{"compound": "tetragonal gamma-LiAlO2", "experiment": "a = 5.169, c = 6.268 Å", "method": "DFT (PBEsol)", "unit-cell parameter a [angstrom]": 5.176, "cell length c [angstrom]": 6.264}
{"compound": "tetragonal CdPbO2", "space_group": "P4mm, No. 99", "system": "two-dimensional crystal, layer count 1", "method": "rev-vdW-DF2", "average distance from each atom to its closest neighbor [angstrom]": 2.248, "thickness between the outermost atoms [angstrom]": 1.750, "unit-cell parameter a [angstrom]": 4.215}
{"compound": "Ga2AlAs3", "space_group": "P3m1", "system": "neutral Ga-on-Al antisite, 24-atom cell", "method": "PBE0", "computed largest energy gap near the Fermi level [eV]": 1.968, "computed E_gap (HOMO-LUMO) [eV]": 1.968}
{"compound": "PbSiCTe", "system": "neutral Te-on-Pb antisite in a sheet, 36-atom cell", "method": "DFT (PBEsol)", "thickness between the outermost atoms [angstrom]": 4.426, "average outward breathing displacement of the defect's nearest neighbours [angstrom]": -0.130, "max. displacement of host atoms [angstrom]": 0.223}
{"compound": "tetragonal MgSn3O4", "space_group": "I4mm, No. 107", "system": "two-dimensional crystal, N = 2 layers", "method": "vdW-DF-C09", "remark": "doubtful", "electron affinity χ [eV]": 3.32}
{"compound": "SnGeSeTe", "space_group": "R3m", "system": "(11-20) surface, 8.3 Å film", "method": "r2SCAN+rVV10", "IP [eV]": 4.78}
{"compound": "hexagonal NaBaP(10-10)", "space_group": "P-62m, No. 189", "system": "thickness t = 20.4 Å", "method": "r2SCAN+D3(BJ)-ATM", "IP [eV]": 2.34}
{"compound": "PtCoO2 delafossite", "experiment": "a = 2.82, c = 17.8 Å (delafossite)", "method": "DFT (PBE)", "unit-cell parameter a [angstrom]": 2.851, "cell length c [angstrom]": 17.89}
{"compound": "rhombohedral CdInAlO4", "space_group": "R3m, No. 160", "method": "DFT (PBEsol)", "volume per atom [Å³ per atom]": 12.2}
{"compound": "monoclinic HfTaSe4", "space_group": "P2/m, No. 10", "method": "PBE+D3(BJ)", "DOS within ~0.2 eV of EF [states/eV per atom]": 0.354}
{"compound": "monoclinic GeSi2O6", "space_group": "C2, No. 5", "system": "neutral Si monovacancy, 36 atoms/cell", "method": "r2SCAN meta-GGA", "net μ_spin per cell [μ_B]": 4, "highest spin moment of any atom [μ_B]": 0.857}
{"compound": "orthorhombic Sr2Ca2SiGe", "space_group": "Pmn2_1, No. 31", "method": "PET-MAD-S 1.6 (machine-learned potential)", "volume per atom [Å³ per atom]": 30.3}
{"compound": "rhombohedral GeSb2Se2Te2", "space_group": "R3m, No. 160", "system": "two-dimensional crystal, layer count 1", "method": "HSE06 hybrid DFT", "computed bandgap [eV]": 0.88}
{"compound": "trigonal Si3Ge2Sn", "space_group": "P3m1, No. 156", "method": "DFT-LDA", "remark": "doubtful: it includes the strain energy of another functional's geometry", "formation energy from the elements [eV/atom]": 0.09}
{"compound": "face-centered cubic Ag(111)", "system": "thickness t = 12.0 Å", "experiment": "Ag (Fm-3m): mean surface energy = 1.14 J/m²", "method": "r2SCAN meta-GGA", "remark": "doubtful: it includes the strain energy of another functional's geometry", "specific surface energy [J m⁻²]": 0.91}
{"compound": "LiGaMo2O8", "space_group": "P-1", "system": "neutral O vacancy (site 4 of 8), 24-atom cell, from the pure elements", "method": "DFT-LDA", "remark": "doubtful: it includes the strain energy of another functional's geometry", "energy of formation [eV]": 4.98}
{"compound": "ThHg2", "space_group": "P63/mmc", "method": "PET-OMat-S (machine-learned potential)", "formation energy from the elements [eV/atom]": -0.27}
{"compound": "trigonal AlBCO", "space_group": "P3m1, No. 156", "system": "two-dimensional crystal, N = 2 layers", "method": "rev-vdW-DF2", "remark": "doubtful", "electron affinity χ [eV]": 3.21}
{"compound": "rhombohedral In2Ga2AlP5", "space_group": "R3m, No. 160", "method": "DFT (PBEsol)", "computed bandgap [eV]": 0.87}
{"compound": "monoclinic ordered GaSe0.75S0.25", "space_group": "Pm, No. 6", "method": "r2SCAN+D3(BJ)", "unit-cell parameter a [angstrom]": 6.425, "unit cell dimension b [angstrom]": 3.710, "cell length c [angstrom]": 8.244}
{"compound": "Pt2S2SeTe", "space_group": "P3m1", "method": "r2SCAN+rVV10", "DOS within ~0.4 eV of EF [states/eV per atom]": 0.215}
{"compound": "orthorhombic FeCoB", "space_group": "Fmmm, No. 69", "system": "neutral B monovacancy, 36-atom cell, μi = μi(pure element)", "method": "PET-OMat-S (machine-learned potential)", "energy of formation [eV]": 1.37}
{"compound": "orthorhombic In2AlP3", "space_group": "Imm2, No. 44", "method": "HSE06@PBE", "computed direct gap Eg,dir [eV]": 2.136}
{"compound": "trigonal Mo7RuN8", "space_group": "P-3m1, No. 164", "method": "DFT (PBE)", "remark": "doubtful: it includes the strain energy of another functional's geometry", "formation energy from the elements [eV/atom]": -0.48}